Simulation summary

We ran PBEsol on zinc blende GeSi ((001) plane strained biaxially by -1.5%) and found that its energy relative to the unstrained structure is 4.726 meV/atom and its average in-plane stress (tensile positive) is -2.367 GPa.
When CoPt$_{2}$Si$_{4}$Ti (Pm) (+0.75% [010] uniaxial strain) is calculated with PBE, the N(E) within ~0.2 eV of E$_{F}$ is 0.378 states/eV per atom, the energy relative to the unstrained structure is 0.227 meV/atom and the axial stress under uniaxial loading (tensile positive) is 0.939 GPa.
When C$_{2}$GeSn$_{3}$ (I-4m2) (-0.75% [110] uniaxial strain) is calculated with RPBE, the computed band gap is 0.00 eV.
When Br$_{2}$CdCl$_{2}$Hg (P2$_{1}$/m) (+1.6% [010] uniaxial strain) is calculated with PBE+D3(BJ) (remark: doubtful), the harmonic mean of the directional hole effective masses is 1.253 m_0.
We ran PBEsol on YIn4N5 (I4/m) (-0.75% biaxial strain in the (001) plane) and found that its harmonic mean of the directional hole effective masses is 0.578 m_0, its energy relative to the unstrained structure is 1.603 meV/atom and its average in-plane stress (tensile positive) is -2.535 GPa.
When PdTi (R-3m) is calculated with SCAN (remark: doubtful), the N(E) within ~0.2 eV of E$_{F}$ is 1.173 states/eV per atom.
We ran PBE on Nowotny–Juza lithium zinc arsenide and found that its harmonic mean of the directional hole effective masses is 0.102 m_0, its modulus of rigidity (Hill average) is 40.50 GPa, its Hill-averaged Young's modulus is 97.30 GPa, its elastic constant C$_{11}$ is 101.0 GPa and its elastic constant C$_{12}$ is 30.87 GPa.
When Ge$_{5}$Si (P-3m1) (ε$_{biax}$ = -3% in the (0001) plane, all other strains zero) is calculated with LDA, the lowest optical phonon frequency at Γ (imaginary shown as negative) is 40.76 1/cm.
When a sheet of ZnSnO2 is calculated with PBE, the average two-dimensional elastic modulus E$_{2D}$ is 23.64 N/m.
We ran PET-OMAD-S+D3(BJ) (machine-learned potential) on AsHfI (P3m1) ((0001) plane strained biaxially by -1%) and found that its energy relative to the unstrained structure is 1.778 meV/atom and its average in-plane stress (tensile positive) is -1.145 GPa.
We ran PBE on AuPd3Sn4 (C2/m) and found that its formation enthalpy is -0.42 eV/atom.
When FH$_{7}$Mg$_{4}$ (Amm2) (-1.5% [010] uniaxial strain, lateral dimensions fixed) is calculated with HSE06@PBE, the computed direct gap E$_{g}$,dir is 5.937 eV.
We ran LDA on Cu$_{3}$Ru (Fm-3m) and found that its N(E) within ~0.2 eV of E$_{F}$ is 1.188 states/eV per atom, its spin polarization P close to the Fermi level is -63.80 % and its maximum atom-resolved spin moment is 0.816 Bohr magnetons.
When L21 CoCu$_{2}$Sn is calculated with r2SCAN (remark: doubtful), the formation enthalpy is 0.27 eV/atom.
When Ga2TeSe (P3m1) (+1.6% biaxial strain in the (0001) plane) is calculated with PBE+D4, the computed direct gap E$_{g}$,dir is 0.267 eV. As measured, GaTe0.5Se0.5 (alloy, monoclinic, C2/m) has a band gap of 1.8 eV (nanostructure, photoluminescence).
When a two-dimensional structure of cadmium diiodide (biaxial in-plane strain ε = +3%) is calculated with LDA, the energy relative to the unstrained structure is 10.20 meV/atom and the mean normal membrane stress (tension positive) is 1.053 N/m.
We ran r2SCAN on Ge$_{8}$S$_{3}$Se$_{2}$Te$_{3}$ (C2/m) (P = 6 GPa) and found that its lattice parameter a is 25.69 Å, its lattice parameter b is 3.907 Å, its unit-cell parameter c is 6.692 Å, its ρ is 6.049 g/cc, its mean nearest-neighbour (NN) spacing is 2.699 Å and its shortest bond length from Te to its first coordination sphere is 2.837 Å.
When S$_{3}$Se$_{5}$Ti$_{2}$W$_{2}$ (P3m1) is calculated with r2SCAN+rVV10, the N(E) within ~0.4 eV of E$_{F}$ is 0.205 states/eV per atom.
When Ba$_{4}$InNbO$_{8}$ (C2/m) (P = 12 GPa) is calculated with r2SCAN (remark: doubtful), the harmonic mean of the directional hole effective masses is 1.484 m_0.
We ran AM05 on LaHgAl3 (I4mm) and found that its incompressibility is 83 GPa.
When a two-dimensional structure of MoSeTe (in-plane uniaxial ε = -0.75%, ⊥ shortest lattice translation) is calculated with PBE (remark: doubtful), the E$_{vac}$ − E$_{VBM}$ is 5.49 eV.
When AsBGaN (P-6m2) (P = 1.5 GPa) is calculated with r2SCAN+rVV10, the average volume per atom is 16.4 Å³ per atom.
When Au$_{9}$InSn$_{2}$ (P2) ((001) plane strained biaxially by +2.4%) is calculated with r2SCAN, the average volume per atom is 19.1 Å³ per atom.
We ran r2SCAN on HfMo$_{2}$N$_{6}$Ti$_{2}$Zr (Pm) ((001) plane strained biaxially by -2%) and found that its lattice parameter a is 5.309 Å, its lattice parameter b is 3.007 Å, its unit-cell parameter c is 7.779 Å, its ρ is 8.579 g/cc, its mean nearest-neighbour (NN) spacing is 2.104 Å and its shortest bond length from Zr to its first coordination sphere is 2.182 Å.